* YGaN2 (P3m1, No. 156), lattice parameters set to InGaN2 values: r²SCAN mean distance to the nearest neighbour 1.999 Å, mean distance from the Y site to its 4 nearest neighbours 2.155 Å
* Cs2NbBr4I2 (I4/mmm, No. 139): vdW-DF-C09 (remark: doubtful: a missing or small moment may come from starting with too little spin, or none) density of states within about 0.2 eV of the Fermi level 1.181 states/eV per atom
* Ta3Mn2Ni (Cmmm, No. 65): r²SCAN density of states within about 0.2 eV of the Fermi level 0.836 states/eV per atom
* CO2 (P4_2/mnm, No. 136): LAK calculated band gap 6.97 eV
* Ta4AuC2As (P-6m2, No. 187): r²SCAN volume 14.5 Å³ per atom
* MgMn4Se2Te3 (I-4m2, No. 119), spin-polarized, FM: TM (remark: doubtful: it includes the strain energy of another functional's geometry) energy of formation -0.28 eV per atom
* Sb3Se3O2 (I4/mmm, No. 139), lattice parameters set to Bi3Se3O2 values: r2SCAN+D3(BJ) mean distance to the nearest neighbour 2.448 Å, mean distance from the Sb site to its first shell of neighbours 2.511 Å
* MnF3 (Pm-3m): PBEsol net moment 1.00 μB per atom
* Lu2Si2O7 (C2/m, No. 12): HSE06 calculated band gap 6.49 eV [experiment: optical gap 7.15 eV (10 K, exciton peak in synchrotron VUV luminescence excitation)]
* InAlS2 (Cm, No. 8): r²SCAN hole mass (harmonic mean over directions) 0.363 m_e
* SrNiCoSn2 (P4/nmm, No. 129), (001) biaxial strain, ε∥ = +1%, ε⊥ = 0: CHGNet 0.3.0 (machine-learned potential) energy relative to the unstrained cell 1.926 meV/atom, mean in-plane stress, positive in tension 1.406 GPa
* C10H14O4Pt (P-1, No. 2), -1% (001) biaxial strain: rVV10 energy relative to the unstrained cell 0.190 meV/atom, mean in-plane stress, positive in tension -0.326 GPa